{"formula": "CaBeGe", "sg": "P63/mmc", "xc": "r2SCAN", "density [g/cc]": 3.48, "formation energy with respect to competing phases [meV/atom]": 7, "atomization energy per atom [eV atom⁻¹]": 3.76, "N(EF) [per eV per atom]": 0.19}
{"formula": "β1-V2H", "xc": "r2SCAN", "density [g/cc]": 5.96, "formation energy with respect to competing phases [meV/atom]": 9, "N(EF) [per eV per atom]": 0.72}
{"formula": "orthorhombic HgPdTe", "sg": "Pnma", "xc": "r2SCAN", "density [g/cc]": 9.58, "formation energy with respect to competing phases [meV/atom]": 121, "atomization energy per atom [eV atom⁻¹]": 2.44, "N(EF) [per eV per atom]": 0.31}
{"formula": "ilmenite CdTiO3", "xc": "r2SCANh", "calculated minimum vertical gap between the valence and conduction bands [eV]": 4.51, "bandgap calculated with spin–orbit coupling (SOC) [eV]": 4.41, "density [g/cc]": 5.90, "formation energy with respect to competing phases [meV/atom]": -27, "observed": "density 5.8 g/cm³ (ilmenite); CdTiO3 (R-3): band gap 4.03 eV (film, 174.85 nm, UV-Vis transmission), band gap 4.0 eV (film, 151.04 nm, UV-Vis transmission)"}
{"formula": "rhombohedral Li6Eu2Cu3In8", "sg": "R-3m", "xc": "a learned potential, on a structure that the potential relaxed and DFT didn't", "V_MLIP (MLIP-relaxed geometry, not DFT-relaxed) [Å3/atom]": 20.09, "E_f (MLIP energy and geometry, not DFT-relaxed) [eV atom⁻¹]": -0.292, "energy relative to competing phases from a machine-learning potential, on a geometry optimized with the potential but not with DFT [meV/atom]": 76}
{"formula": "monoclinic Zn3In2F8", "sg": "C2/m", "xc": "r2SCAN+rVV10", "density [g/cc]": 4.48, "formation energy with respect to competing phases [meV/atom]": 62, "atomization energy per atom [eV atom⁻¹]": 3.68}
{"formula": "KScBr4", "sg": "P21/c", "xc": "HSE06", "E_f [eV atom⁻¹]": -1.91}
{"formula": "hexagonal ScZrTi", "sg": "P-6m2", "xc": "r2SCAN+rVV10", "transport spin polarisation Pt (negative for minority spin) [%]": 0.00, "rms Fermi velocity [10⁵ m/s]": 2.66, "min. plasma freq. over all directions [eV]": 2.36, "bulk resistivity times mean free path, ρ0λ [10⁻¹⁶ Ω m²]": 17.7, "best-axis ρλ product [10⁻¹⁶ Ω m²]": 12.4, "resistivity times electron mean free path along the axis where the product is largest [10⁻¹⁶ Ω m²]": 22.5}